Crystal  Symmetry  Functional  Remark  Result  lab value
orthorhombic Re2O7 (rhenium heptoxide)  No. 19  revPBE+D3  D3 may have made this false  lattice constant a 5.530 Å; lattice constant b 12.706 Å; lattice constant c 15.350 Å  a = 5.448, b = 12.508, c = 15.196 Å (diffraction, on the paper's own axes)
monoclinic KClO3  P21/m  AM05  -  lattice constant a 4.719 Å; lattice constant b 5.717 Å; lattice constant c 7.397 Å; cell angle β 110.52 degrees  a = 4.657, b = 5.591, c = 7.099 Å (single crystal, single-crystal X-ray diffraction, on the paper's own axes)